triclinic Na$_{3}$Pb$_{2}$Cl$_{8}$ in P$\bar{1}$ / PET-MAD-S 1.6 (machine-learned potential) / volume 28.8 Å³/atom
triclinic La$_{6}$CoRhC$_{8}$ in P$\bar{1}$ / GGA-PBEsol / volume 16.8 Å³/atom
tetragonal Ti$_{2}$Cr in I4/mmm / PET-OMat-S (machine-learned potential) / volume 15.2 Å³/atom
hexagonal UCoAl in P$\bar{6}$2m / GGA-PBEsol / volume 15.9 Å³/atom
monoclinic Tl$_{5}$BiSe$_{4}$ in C2/m / r²SCAN / volume 32.2 Å³/atom
ZrNb4VIr2 in P-4m2 / GGA-PBEsol / volume 16.5 Å³/atom
Rb3BiS4 in I-43m / GGA-PBEsol / volume 31.8 Å³/atom
CdCN2 in R-3m / DFT-LDA / volume 12.7 Å³/atom; vs measured: volume 13.10 Å³/atom (diffraction)
tetragonal Sr$_{4}$CaCdPNBi$_{2}$ in P4mm / SevenNet-l3i5 (machine-learned potential) / volume 31.1 Å³/atom
orthorhombic BaAg$_{2}$HfSe$_{4}$ in I222 / PET-MAD-S 1.6 (machine-learned potential) / volume 28.2 Å³/atom
trigonal MgZn$_{2}$N$_{2}$ in P$\bar{3}$m1 / r²SCAN / volume 10.9 Å³/atom
LiFeHfTiO6 in R3 / r²SCAN / volume 10.7 Å³/atom
monoclinic GaSi$_{3}$Sn$_{4}$Bi$_{4}$ in Cm / HSE / volume 25.8 Å³/atom
tetragonal Ni$_{3}$AuZn$_{2}$ in P4/mmm / PET-OMat-S (machine-learned potential) / volume 12.8 Å³/atom
FeCoB2 in Amm2 / PET-OMat-S (machine-learned potential) / volume 7.9 Å³/atom
hexagonal BeZn$_{2}$STe$_{2}$ in P6$_{3}$mc / MACE-MPA-0 (machine-learned potential) / volume 24.1 Å³/atom
monoclinic BaCuSbSe$_{3}$ in P2$_{1}$/m / MACE-MPA-0 (machine-learned potential) / volume 28.3 Å³/atom
Rh3Mg2Ga in P4/mmm / GGA-PBEsol / volume 14.2 Å³/atom
Cs2PtIClBr2 in Pm / r²SCAN+D3(BJ) / volume 40.9 Å³/atom
orthorhombic YbNi$_{2}$As$_{2}$ in Fmmm / MACE-MPA-0 (machine-learned potential) / volume 16.2 Å³/atom
Ca3ScAu4 in P4/mmm / GGA-PBEsol / volume 21.7 Å³/atom
Co6Pd3PtNi6 in Fmm2 / EAM (force field) / volume 12.0 Å³/atom
monoclinic Sc$_{4}$Se$_{4}$TeS in C2/m / r²SCAN+rVV10 / volume 24.8 Å³/atom
orthorhombic Cu$_{2}$O (cuprous oxide) in Cmcm / MACE-MPA-0 (machine-learned potential) / volume 13.8 Å³/atom; vs measured: Cu2O (Pn-3m): volume 12.97 Å³/atom (diffraction)